Calculated properties

WMoS2Te2 in P3m1, under uniaxial strain of -1.6% in the [1-100] direction by HSE06@PBE => theoretical minimum vertical band gap 1.927 eV
rutile ZnF2 in P4_2/mnm, at 2.5 gigapascals by HSE06@PBE => theoretical minimum vertical band gap 6.149 eV [measured: ZnF2 (P42/mnm) at ambient pressure: band gap 7.0 eV]
Ge3Si3N8 in R3, +4.5% shear, axes [0001] and [11-20] by HSE06@PBE => theoretical minimum vertical band gap 4.620 eV
YScO3 in R3c by DFT-PBE => theoretical minimum vertical band gap 4.581 eV
MgGaAlSe4 in I-4, at 4 gigapascals by r2SCAN+D4 => theoretical minimum vertical band gap 3.038 eV
PbZn2SeTe2 in Cm by WC => theoretical minimum vertical band gap 0.791 eV
Mo4S6SeTe in Pm, at 4 GPa by GLLB-SC => theoretical minimum vertical band gap 1.217 eV
orthorhombic SiSe2 by DFT-PBE => theoretical minimum vertical band gap 1.944 eV
MoSeS in P-3m1, (0001) plane strained biaxially by +1.6% by HSE06@PBE => theoretical minimum vertical band gap 0.977 eV
WMo3Se8 in Pmm2, +1.5% biaxial strain in the (010) plane, other dimensions held by HSE06@PBE => theoretical minimum vertical band gap 1.640 eV
hexagonal ZnSe, (0001) plane strained biaxially by +0.75% by DFT-PBEsol => theoretical minimum vertical band gap 1.263 eV [measured: unstrained ZnSe (wurtzite, P63mc): band gap 2.8 eV]
SnSSe in P-3m1, under biaxial strain of +1.5% in the (0001) plane, other dimensions fixed by HSE06@PBE => theoretical minimum vertical band gap 1.668 eV
GeSiO4 in P6_3, (0001) plane strained biaxially by -1.5% by RPBE => theoretical minimum vertical band gap 4.424 eV
AuHO in Aem2, (100) plane strained biaxially by -2.4% by GW (G0W0 from PBEsol) (remark: doubtful: the step to a band edge, which was taken from another method's bands, may not hold here) => theoretical minimum vertical band gap 0.897 eV
PbSnO2 in P4mm, under uniaxial strain of +2% in the [001] direction by PBE+D3(BJ) => theoretical minimum vertical band gap 1.835 eV
delafossite AgAlO2 in R-3m, [0001] axis strained by -3.6%, remaining dimensions unchanged by HSE06@PBE => theoretical minimum vertical band gap 4.033 eV
TaSbO5 in I4mm by PW91 => theoretical minimum vertical band gap 1.512 eV
HfZrS4 in Cmmm by GW (G0W0 from PBE) => theoretical minimum vertical band gap 1.073 eV
WMoS2Se2 in P3m1, under biaxial strain of -4.5% in the (0001) plane, other dimensions fixed by optB86b-vdW => theoretical minimum vertical band gap 1.496 eV [measured: WMoS2Se2 (alloy, P63/mmc): optical gap 1.74 eV (nanostructure, UV-Vis absorbance)]
ZnIn2SnO6 in R-3 by DFT-PBE => theoretical minimum vertical band gap 0.965 eV
thortveitite-type In2Ge2O7 in C2/m, at 10 gigapascals by HSE06@PBE => theoretical minimum vertical band gap 3.992 eV [measured: In2Ge2O7 (C2/m) at ambient pressure: band gap 4.43 eV]
ScGa2Al2N5 in R3m by MS2 => theoretical minimum vertical band gap 2.671 eV
Ba2AlTaO6 in Fm-3m by RPBE => theoretical minimum vertical band gap 3.530 eV
TiSn3S3Se5 in P3m1 by HSE03 => theoretical minimum vertical band gap 0.946 eV
CsPbBr2Cl in P4/mmm, (110) plane strained biaxially by -1% by hybrid DFT (HSE06) => theoretical minimum vertical band gap 1.796 eV [measured: unstrained CsPbBr2Cl (alloy, Pnma): band gap 2.59 eV]
PbZnSSe in R3m by hybrid DFT (HSE06) => theoretical minimum vertical band gap 1.238 eV
Na2BiNbO6 in R3 by DFT-PBE => theoretical minimum vertical band gap 1.638 eV
ScAlBN3 in P3m1, at the lattice parameters of GaAlBN3 by GW (G0W0 from PBE) => theoretical minimum vertical band gap 4.149 eV
Li5AgCl6 in C2/m by HSE06@PBE => theoretical minimum vertical band gap 5.366 eV
Ba3Ti2SnO9 in Cmmm by DFT-PBE => theoretical minimum vertical band gap 2.316 eV
Ag2InGaSe4 in I-4, under biaxial strain of +2.4% in the (110) plane, other dimensions fixed by DFT-PBEsol (remark: doubtful: the gap is so narrow that the bands may be crossed or inverted) => theoretical minimum vertical band gap 0.070 eV [measured: unstrained AgGa0.5In0.5Se2 (alloy, I-42d): band gap 1.4 eV (optical transmission edge)]
wolframite-type ScTaO4 by LAK => theoretical minimum vertical band gap 4.865 eV